Task: estimate the HSE06@PBE result for tetragonal ordered Sn₀.₁₂₅Ge₀.₁₂₅Si₀.₇₅ (P4̄2m) (+2.25% uniaxial strain along [110]).
Answer: calculated direct gap Eg,dir 0.645 eV

Task: estimate the DFT (r2SCAN) result for KO3Cl phase II (R3m).
Answer: cell volume per atom 16.2 Å3/atom
As measured, KO3Cl (P21/m) has a volume of 17.05 Å³/atom (diffraction).